As measured, unstrained CdTe (F-43m) has a highest zone-centre phonon of 141 cm⁻¹ (Raman scattering). Calculations on wurtzite CdTe (P63mc) (-2% biaxial strain in the (0001) plane) with PBE (remark: without LO-TO splitting) yield a top zone-centre optical mode of 138 cm-1.